Compound	Symmetry	System	experiment	Theory	Remark	Result
MgCdS2	R-3m	+0.75% biaxial strain in the (0001) plane	-	TASK	-	electron band mass 0.35 m0
W3MoS8	P-6m2	-	-	AM05	doubtful: it includes the strain energy of another functional's geometry	heat of formation -0.84 eV per atom
Ti2CO2	I4/mmm	at 6 GPa	-	PBE+D3(BJ)	-	unit cell dimension a 3.817 angstrom; unit-cell parameter c 7.798 angstrom; theoretical density 4.084 g/cm^3; mean nearest-neighbor separation 2.031 angstrom; ⟨dNN⟩ (O site, 4-fold coordination) 2.214 angstrom
4H-zinc monosulfide	-	-3% biaxial strain in the (0001) plane	unstrained ZnS (4-layer polytype, P63mc): volume = 19.81 Å³/atom (diffraction)	DFT-PBE	-	mean atomic volume 19.3 Å^3/atom
lead monosulfide	Cmcm	-	PbS (Fm-3m): electron mass = 0.16 m_e (300 K, n-type, 1-17e17 cm-3, apparent Faraday mass assuming spherical energy surfaces, Faraday rotation)	DFT (LDA)	-	electron band mass 0.20 m0
In3O4	Fd-3m	-	-	r2SCAN+rVV10	-	DOS near EF (about ±0.4 eV) 0.172 states/eV per atom
Nb2SSe3	P-6m2	+0.5% biaxial strain in the (0001) plane	-	DFT (LDA)	doubtful	DOS near EF (about ±0.4 eV) 0.720 states/eV per atom
Mn2Fe3Pt4Ni3	Amm2	-	-	MACE-MPA-0 (machine-learned potential)	without LO-TO splitting	ω_max(Γ) 228 cm^-1